First-principles data

r2SCAN+rVV10 predicts that Sn$_{2}$InBi$_{3}$Se$_{8}$ [C2/m, #12] has a gap slope with pressure of -60.9 meV/GPa, a theoretical gap slope with log volume of 2.08 eV, a theoretical least direct gap slope with log volume of 2.30 eV and a hydrostatic bulk modulus of 34.1 GPa.
r2SCAN+rVV10 gives Ba2SeF2 [I4/mmm] a gap slope with pressure of 28.6 meV/GPa, a theoretical gap slope with log volume of -1.40 eV, a theoretical least direct gap slope with log volume of -1.36 eV and a hydrostatic bulk modulus of 48.9 GPa.
r2SCAN+rVV10 gives C5H8N2O5 [P-1] a gap slope with pressure of -51.2 meV/GPa, a theoretical gap slope with log volume of 0.93 eV, a theoretical least direct gap slope with log volume of 0.69 eV and a hydrostatic bulk modulus of 18.2 GPa.
r2SCAN gives Cu$_{2}$CaGeSe$_{4}$ [I$\bar{4}$2m, #121] a gap slope with pressure of 85.8 meV/GPa, a theoretical gap slope with log volume of -4.19 eV, a theoretical least direct gap slope with log volume of -5.05 eV and a hydrostatic bulk modulus of 48.9 GPa.
r2SCAN gives CsHSO4 [P21/m] a gap slope with pressure of 232 meV/GPa, a theoretical gap slope with log volume of -4.32 eV, a theoretical least direct gap slope with log volume of -4.32 eV and a hydrostatic bulk modulus of 18.6 GPa.
r2SCAN+rVV10 predicts that Tl$_{2}$SiSeS$_{2}$ [P$\bar{1}$, #2] has a gap slope with pressure of -146 meV/GPa, a theoretical gap slope with log volume of 3.10 eV, a theoretical least direct gap slope with log volume of 3.58 eV and a hydrostatic bulk modulus of 21.2 GPa.
r2SCAN predicts that Cu$_{3}$O$_{2}$F$_{2}$ [P2$_{1}$/c, #14] has a gap slope with pressure of -6.4 meV/GPa, a theoretical gap slope with log volume of 0.60 eV, a theoretical least direct gap slope with log volume of 0.52 eV, a log moment slope with log volume of 0.29 and a hydrostatic bulk modulus of 93.2 GPa.
r2SCAN+rVV10 gives HgGeSe [Pmn2$_{1}$, #31] a gap slope with pressure of -227 meV/GPa, a theoretical gap slope with log volume of 5.30 eV, a theoretical least direct gap slope with log volume of 2.68 eV and a hydrostatic bulk modulus of 23.3 GPa.
r2SCAN+rVV10 predicts that C$_{6}$H$_{6}$NO$_{6}$P [P2$_{1}$, #4] has a gap slope with pressure of -129 meV/GPa, a theoretical gap slope with log volume of 2.13 eV, a theoretical least direct gap slope with log volume of 2.13 eV and a hydrostatic bulk modulus of 16.5 GPa.
r2SCAN predicts that RhRuTaO6 [P42nm] has a gap slope with pressure of -5.9 meV/GPa, a theoretical gap slope with log volume of 1.51 eV, a theoretical least direct gap slope with log volume of 1.28 eV, a log moment slope with log volume of 0.50 and a hydrostatic bulk modulus of 258 GPa.
r2SCAN predicts that chalcopyrite ZnSiP$_{2}$ [I$\bar{4}$2d, #122] has a gap slope with pressure of -23.2 meV/GPa, a theoretical gap slope with log volume of 2.17 eV, a theoretical least direct gap slope with log volume of 2.17 eV and a hydrostatic bulk modulus of 93.7 GPa. When ZnSiP2 (I-42d) is measured, the pressure slope of the gap is -20.5 meV/GPa (chalcopyrite, single crystal, 300 K, pseudodirect, lowest gap, up to 56 kbar, optical absorption under pressure) and the bulk modulus is 97.5 GPa (powder).
r2SCAN+rVV10 gives C$_{12}$H$_{13}$NO$_{2}$ [P2$_{1}$, #4] a gap slope with pressure of -214 meV/GPa, a theoretical gap slope with log volume of 2.08 eV, a theoretical least direct gap slope with log volume of 2.06 eV and a hydrostatic bulk modulus of 9.7 GPa.
r2SCAN gives Bi$_{4}$SrSi$_{3}$O$_{13}$ [P6$_{3}$, #173] a gap slope with pressure of -2.3 meV/GPa, a theoretical gap slope with log volume of 0.18 eV, a theoretical least direct gap slope with log volume of -0.37 eV and a hydrostatic bulk modulus of 76.8 GPa.
r2SCAN+rVV10 predicts that Au$_{2}$AgRbS$_{2}$ [C2/m, #12] has a gap slope with pressure of -98.7 meV/GPa, a theoretical gap slope with log volume of 1.80 eV, a theoretical least direct gap slope with log volume of 2.86 eV and a hydrostatic bulk modulus of 18.2 GPa.
r2SCAN gives Sn$_{2}$BaF$_{11}$ [Cmmm, #65] a gap slope with pressure of 28.7 meV/GPa, a theoretical gap slope with log volume of -1.18 eV, a theoretical least direct gap slope with log volume of -1.18 eV, a log moment slope with log volume of -0.01 and a hydrostatic bulk modulus of 41.0 GPa.
r2SCAN+rVV10 gives ZnHgSe$_{2}$ [Cm, #8] a gap slope with pressure of 39.2 meV/GPa, a theoretical gap slope with log volume of -2.34 eV, a theoretical least direct gap slope with log volume of -2.34 eV and a hydrostatic bulk modulus of 59.8 GPa.
r2SCAN+rVV10 predicts that TeSe$_{2}$ [P2$_{1}$, #4] has a gap slope with pressure of -252 meV/GPa, a theoretical gap slope with log volume of 3.85 eV, a theoretical least direct gap slope with log volume of 2.34 eV and a hydrostatic bulk modulus of 15.3 GPa.
r2SCAN predicts that ScErS$_{3}$ [Pnma, #62] (remark: 4f levels left out) has a gap slope with pressure of -30.0 meV/GPa, a theoretical gap slope with log volume of 2.38 eV, a theoretical least direct gap slope with log volume of 1.07 eV and a hydrostatic bulk modulus of 79.3 GPa.
r2SCAN gives MnCeAsO [P4/nmm, #129] a gap slope with pressure of -43.8 meV/GPa, a theoretical gap slope with log volume of 2.84 eV, a theoretical least direct gap slope with log volume of 4.08 eV, a log moment slope with log volume of 0.45 and a hydrostatic bulk modulus of 64.9 GPa.
r2SCAN gives KEu(SO$_{4}$)$_{2}$·H$_{2}$O [P2$_{1}$/c, #14] a gap slope with pressure of 58.3 meV/GPa, a theoretical gap slope with log volume of -1.50 eV, a theoretical least direct gap slope with log volume of -1.50 eV, a log moment slope with log volume of 0.02 and a hydrostatic bulk modulus of 25.8 GPa.
r2SCAN+U gives MoNiSr$_{2}$O$_{6}$ [P2$_{1}$/c, #14] a gap slope with pressure of -14.5 meV/GPa, a theoretical gap slope with log volume of 2.21 eV, a theoretical least direct gap slope with log volume of 2.21 eV, a log moment slope with log volume of -0.01 and a hydrostatic bulk modulus of 153 GPa.
r2SCAN+U gives CrGaNiO$_{4}$ [Imma, #74] a gap slope with pressure of 6.9 meV/GPa, a theoretical gap slope with log volume of -1.49 eV, a theoretical least direct gap slope with log volume of -1.99 eV, a log moment slope with log volume of 0.13 and a hydrostatic bulk modulus of 214 GPa.
r2SCAN gives Rb5SbO5 [C2] a gap slope with pressure of 196 meV/GPa, a theoretical gap slope with log volume of -5.60 eV, a theoretical least direct gap slope with log volume of -5.55 eV and a hydrostatic bulk modulus of 28.5 GPa.
r2SCAN+U predicts that Mn$_{3}$Ba$_{2}$O$_{8}$ [C2/m, #12] has a gap slope with pressure of 25.1 meV/GPa, a theoretical gap slope with log volume of -3.03 eV, a theoretical least direct gap slope with log volume of -3.01 eV, a log moment slope with log volume of 0.45 and a hydrostatic bulk modulus of 121 GPa.